DFT results

Crystal  Space group  Theory  Volume [Å3/atom]  experiment
VO2(M1)  -  r2SCAN+U  10  volume 9.79 Å³/atom (diffraction)
NaSi2BO6  P-1  r²SCAN  9  -
PtSi4P2  Cm  HSE06  17  -
NaCuMnS2  P2/m  PBE  18  -